{"compound": "Ca3Be4Si4", "space_group": "I4/mmm", "method": "r²SCAN", "cell volume per atom [A^3/atom]": 16.8}
{"compound": "delafossite AgCrO2", "space_group": "R-3m", "method": "r²SCAN+U", "cell volume per atom [A^3/atom]": 12.0, "experiment": "volume = 11.90 Å³/atom (diffraction)"}
{"compound": "NaBiTi2O6", "space_group": "R-3", "method": "r²SCAN", "cell volume per atom [A^3/atom]": 11.4}
{"compound": "ZrP2S7", "space_group": "C2", "method": "r²SCAN+rVV10", "cell volume per atom [A^3/atom]": 26.4}
{"compound": "CdIBr", "space_group": "Pmn21", "method": "HSE06+D3", "cell volume per atom [A^3/atom]": 31.1}
{"compound": "ScInSb2O6", "space_group": "R3", "method": "r²SCAN+rVV10", "cell volume per atom [A^3/atom]": 16.3}
{"compound": "RePdAl2", "space_group": "Fm-3m", "method": "r²SCAN", "cell volume per atom [A^3/atom]": 13.9}
{"compound": "Ba3Ir4", "space_group": "Immm", "method": "r²SCAN", "cell volume per atom [A^3/atom]": 28.6}